DFT results

Task: estimate the DFT (PBEsol) result for monoclinic indium aluminum phosphide In3AlP4 (Cm, monoclinic).
Answer: volume 24.0 Å³/atom

Q: What does r2SCAN meta-GGA give for rhombohedral In7P2AsSb4 (R3m, rhombohedral)?
A: The volume is 31.5 Å³/atom.

Task: estimate the DFT (PBEsol) result for BaNa2GeSSe3 (Cm).
Answer: volume 25.8 Å³/atom

Task: estimate the DFT (PBEsol) result for trigonal NaCaSbCl6 (P312, trigonal).
Answer: volume 27.5 Å³/atom

Task: estimate the DFT (PBEsol) result for tetragonal Ba-Ag-Cu-Bi compound BaAgCuBi2 (P4/nmm, tetragonal).
Answer: volume 26.2 Å³/atom

Q: What does TPSS give for MgLaAgPb2 (I-4m2)?
A: The volume is 27.1 Å³/atom.

Task: estimate the MACE-MPA-0 (machine-learned potential) result for monoclinic rhodium germanide Rh5Ge (C2/m, monoclinic) (-3% biaxial strain in the (001) plane).
Answer: volume 13.6 Å³/atom

Task: estimate the OFR2 result for Ba2MgSeO6 (Fm-3m).
Answer: volume 12.5 Å³/atom

Task: estimate the DFT (PBEsol) result for MnFe6Ge (P-6m2) (+2.4% uniaxial strain along [11-20]) (remark: doubtful).
Answer: volume 10.9 Å³/atom

Task: estimate the DFT (PBEsol) result for tetragonal nickel phosphide Ni3P2 (P-4m2, tetragonal) (+2% uniaxial strain along [100]).
Answer: volume 11.9 Å³/atom

Task: estimate the DFT (PBEsol) result for antiperovskite Ba3SnO (Pm-3m, cubic) (+3% uniaxial strain along [001]).
Answer: volume 31.8 Å³/atom
As measured, unstrained Ba3SnO (Pm-3m) has a volume of 32.34 Å³/atom (diffraction).

Task: estimate the DFT-LDA result for elpasolite Cs2NaYBr6.
Answer: volume 32.9 Å³/atom
As measured, Cs2NaYBr6 (Fm-3m) has a volume of 36.12 Å³/atom (diffraction).

Task: estimate the r2SCAN+SOC result for tetragonal Pt-Ag-Ir compound PtAgIr6 (P4/mmm, tetragonal).
Answer: volume 14.7 Å³/atom

Q: What does DFT (PBEsol) give for tetragonal Ti-Fe-Al compound TiFe3Al2 (P4/mmm, tetragonal)?
A: The volume is 11.8 Å³/atom.

Task: estimate the SevenNet-l3i5 (machine-learned potential) result for trigonal lanthanum bismuth copper oxide LaBiCu2O4 (P-3m1, trigonal).
Answer: volume 18.0 Å³/atom

Q: What does DFT (PBEsol) give for hexagonal Zr4C2SbS (P-6m2, hexagonal)?
A: The volume is 16.2 Å³/atom.

Q: What does DFT (PBEsol) give for Hg2Ge2PAs3 (C2)?
A: The volume is 24.4 Å³/atom.

Task: estimate the SevenNet-0 (machine-learned potential) result for orthorhombic Ba4SrCdN2Bi2 (Cmmm, orthorhombic).
Answer: volume 31.9 Å³/atom

Task: estimate the BEEF-vdW result for cubic Nb-Co-Cu compound NbCoCu4 (F-43m, cubic) (-3% biaxial strain in the (001) plane).
Answer: volume 12.4 Å³/atom

Task: estimate the PET-MAD-S 1.6 (machine-learned potential) result for tetragonal Hf-Cd-Al compound Hf5Cd4Al (P4/mmm, tetragonal) (+1.5% biaxial strain in the (001) plane).
Answer: volume 20.5 Å³/atom

Task: estimate the r2SCAN meta-GGA result for NbW7 (P4/mmm) (+2.4% uniaxial strain along [110]).
Answer: volume 16.3 Å³/atom

Q: What does HSE06+D3(BJ) give for monoclinic C2H9N11O8 (C2/c, monoclinic)?
A: The volume is 9.3 Å³/atom.
In experiments on it, the volume is 9.38 Å³/atom (250 K, diffraction).

Q: What does DFT (PBEsol) give for orthorhombic scandium gallium nitride Sc5Ga3N8 (C222, orthorhombic)?
A: The volume is 10.6 Å³/atom.

Q: What does DFT (PBEsol) give for 21H-silicon carbide?
A: The volume is 10.3 Å³/atom.
Experiment gives SiC (R3m) a volume of 10.33 Å³/atom (diffraction).